Computed values

CsBi2NbSe6 (cesium bismuth niobium selenide) in C2/m by GW (G₀W₀@r2SCAN) → theoretical minimum direct band gap 1.317 eV
MoTa2Se2Te4 in P3m1 by rev-vdW-DF2 → atomic volume 25.4 Å³ per atom
In4CdS3 (indium cadmium sulfide) in P2/c by DFT (r2SCAN) → electronic density of states near the Fermi level (within about 0.4 eV) 0.265 states/eV per atom
AlB4N5 in I-4m2 by hybrid DFT (HSE06) → a-axis length 2.635 Å, c-axis length 19.10 Å, D_calc 3.512 g/cc, mean nearest-neighbor separation 1.607 Å, min. N–1NN distance 1.583 Å, largest N–ligand distance in the first coordination shell 1.591 Å
Fe2IrCo2NiGa2 in P-4m2 by DFT (PBEsol) → formation energy from the elements -0.22 eV atom⁻¹
Pt3V2S4Se6 in P3m1 by rev-vdW-DF2 → atomic volume 19.8 Å³ per atom
Sc-Rh-Co compound Sc4RhCo3 in P4/mmm by hybrid DFT (HSE06) → electronic density of states near the Fermi level (within about 0.2 eV) 0.164 states/eV per atom
Sr-Pd-In-Ga compound SrPdIn3Ga in Cm, -0.5% strain applied along the [010] axis by DFT (r2SCAN) → largest Pd–ligand distance in the first coordination shell 2.825 Å
Ni3AuSn2 in P63/mmc, +1.5% biaxial strain in the (0001) plane, other dimensions held by DFT (r2SCAN) → mean nearest-neighbor separation 2.612 Å, min. Ni–1NN distance 2.589 Å, largest Ni–ligand distance in the first coordination shell 2.657 Å
Al4Ti8CN3 in P-3m1, -3% strain applied along the [1-100] axis by DFT (r2SCAN) → a-axis length 2.936 Å, c-axis length 27.48 Å, D_calc 4.335 g/cc, mean nearest-neighbor separation 2.247 Å, min. Al–1NN distance 2.819 Å, largest Al–ligand distance in the first coordination shell 3.015 Å
AlSn2TaO6 (aluminum tin tantalum oxide) in Fm-3m by SevenNet-0 (machine-learned potential) → lowest zone-centre optic mode frequency (negative when imaginary) -152.4 cm-1
Ga5N3PAs in R3m by hybrid DFT (HSE06) → theoretical VBM–CBM gap 0.00 eV
C5H13N3O3 in P-1, -1% (001) biaxial strain by r2SCAN+D3(BJ) → theoretical VBM–CBM gap 4.18 eV
C10H4Cl2N4Te4 in P2_1/c by r2SCAN+D3(BJ)-ATM → atomic volume 16.0 Å³ per atom
Ba4BiO6 (barium bismuth oxide) in R-3c, +1.2% (10-10) biaxial strain by hybrid DFT (HSE06) → theoretical VBM–CBM gap 0.00 eV
Co-Pd compound Co4Pd3 in I4/mmm by DFT (PBEsol) → atomic volume 12.3 Å³ per atom
Ru-Al compound Ru5Al2 in R-3m by PBEsol+DMFT → largest screened d-shell local moment in the paramagnetic phase 0.915 μB, maximum equal-time d-shell moment 1.771 μB
SiC in P3m1, +1% (11-20) biaxial strain by MEAM (force field) → atomic volume 10.5 Å³ per atom; vs experiment: unstrained SiC (R3m): volume 10.35 Å³/atom (diffraction)
La2GaNiO6 (lanthanum gallium nickel oxide) in R-3 by DFT (r2SCAN) → net magnetization 0.10 Bohr magnetons per atom
TlAlF6 in R-3 by DFT (PBEsol) (remark: without LO-TO splitting) → highest Γ-point phonon frequency 595 cm-1
GaAlB6N8 in Pmm2, at 1 GPa by rev-vdW-DF2 → atomic volume 9.8 Å³ per atom
Fe3Ge (iron germanide) in Pm-3m, parallel spin alignment by DFT (PBEsol) → a-axis length 3.584 Å, D_calc 8.662 g/cc, mean nearest-neighbor separation 2.534 Å; vs experiment: Fe3Ge (cubic L1_2 (ε1), Pm-3m): a = 3.66 Å
Sn2NbS2Se4 in P3m1 by r2SCAN+rVV10 → electronic density of states near the Fermi level (within about 0.2 eV) 0.544 states/eV per atom
Ti3MoSi4 (titanium molybdenum silicide) in Pmmm by DFT (PBEsol) → theoretical VBM–CBM gap 0.00 eV